Measurements on SrHfO3 (Pnma) find a formation enthalpy of -1784 kJ/mol, or -3.697 eV/atom (298 K, Kubaschewski's thermochemical tables). DFT-HSE06 gives cubic SrHfO3 (space group No. 221) an energy of formation of -3.42 eV per atom.